Computed values

Calculations on CuPt (#5) (-1.2% (100) biaxial strain) with r2SCAN yield a longest center-to-vertex distance in the Cu coordination polyhedron of 2.743 Å and a lattice strain Δd/d_0 of the (100) planes of 1.065 %.
With HSE06, we obtain for high tridymite (silicon dioxide) an a-axis lattice constant of 5.231 Å, a c lattice constant of 8.537 Å, a mass per unit volume of 1.973 g cm⁻³, a mean nearest-neighbor separation of 1.601 Å, a d_min(Si–first shell) of 1.601 Å and a longest center-to-vertex distance in the Si coordination polyhedron of 1.601 Å. Measurements on it find a = 5, c = 8.26 Å (α-tridymite (hexagonal), high-temperature hexagonal form) and a density of 2.2 g/cm³ (high tridymite, given as specific gravity).
With PBEsol, we obtain for Zn2SnCdTe4 (#82) (remark: doubtful: the gap is so narrow that the bands may be inverted) a m_e* of 0.23 mₑ.
With PBEsol, we obtain for Ti2Nb3CrN6 (P3m1) a magnetization M of 0.2 μ_B/atom.
With PBEsol, we obtain for AgCu (R-3m) a ΔH_f of 0.1 eV per atom.
Calculations on CaSr2Br6 (#12) (under uniaxial strain of +1.5% in the [001] direction, other dimensions fixed) with PET-OMAD-S+D3(BJ) (machine-learned potential) yield a strain energy per atom of 0.906 meV/atom and a tension-positive uniaxial stress of 0.600 GPa.
With r²SCAN+rVV10, we obtain for RuYbO3 (#62) a magnetization M of 0.4 μ_B/atom.
Calculations on Mo4S6TeSe (#1) with rev-vdW-DF2 yield a m_e* of 0.67 mₑ.
With PBEsol, we obtain for NiAuIn (Imma) (+1.6% uniaxial strain along [010]) a cell volume per atom of 18 Å3/atom.
With MACE-MPA-0 (machine-learned potential), we obtain for Cd2Ni3Pd3 (#47) a Voigt–Reuss–Hill shear modulus of 47.79 GPa, a Young's modulus (Voigt–Reuss–Hill average) of 127.1 GPa, a VRH Poisson's ratio of 0.330, a longitudinal sound velocity v_l (polycrystalline) of 4.328 km s⁻¹, a speed of sound (shear waves, polycrystal) of 2.180 km s⁻¹ and a Debye temperature derived from elastic moduli of 296.0 K.
Calculations on NiMnSc2 (#123) with PET-OMat-S (machine-learned potential) yield a bulk modulus B of 78 GPa.
Calculations on OsKOCl4 (#12) (under uniaxial strain of +1.6% in the [010] direction, other dimensions fixed) with r²SCAN+D3(BJ) (remark: doubtful: the k-mesh, or the interpolation on it, may be too coarse) yield a largest single-site spin moment (m_max) of 0.673 μB.
Calculations on C6H2F2N2O (P212121) with LDA (remark: doubtful: it includes the strain energy of another functional's geometry) yield a ΔH_f of -0.3 eV per atom.
With SevenNet-l3i5 (machine-learned potential), we obtain for Ta8BP3 (#89) a cell volume per atom of 15 Å3/atom.
Calculations on SnNi6Cr (#123) with AM05 (remark: doubtful: it includes the strain energy of another functional's geometry) yield a ΔH_f of -0.1 eV per atom.
Calculations on C4Cl3CoO4Pb (#146) with r²SCAN+rVV10 yield a cell volume per atom of 20 Å3/atom.
With r2SCAN, we obtain for lead(II) selenide (#217) a cell volume per atom of 58 Å3/atom. In experiments on PbSe (Fm-3m), the volume is 28.45 Å³/atom (120 K, diffraction).
Calculations on MoHfTi2C4 (#12) (+0.75% (001) biaxial strain) with r2SCAN yield a cell volume per atom of 11 Å3/atom.
With HISS, we obtain for C4H6N6O3 (#15) (-1.2% (001) biaxial strain) a theoretical energy band gap of 3.8 eV.
With PBEsol, we obtain for Ga2Li2SiS6 (#9) a static dielectric constant of 9.
Calculations on Au2PbSiS4 (#23) with LDA yield a m_e* of 0.54 mₑ.
Calculations on cobalt digermanide (#12) with PBEsol yield a cell volume per atom of 14 Å3/atom.
Calculations on Pb2Sc2Mg (#127) with PBEsol yield a D(E) averaged from about 0.2 eV below to about 0.2 eV above E_F of 0.511 states/eV per atom.
With SCAN+rVV10, we obtain for Co7Mn (#187) (remark: doubtful: it includes the strain energy of another functional's geometry) a ΔH_f of 0.1 eV per atom.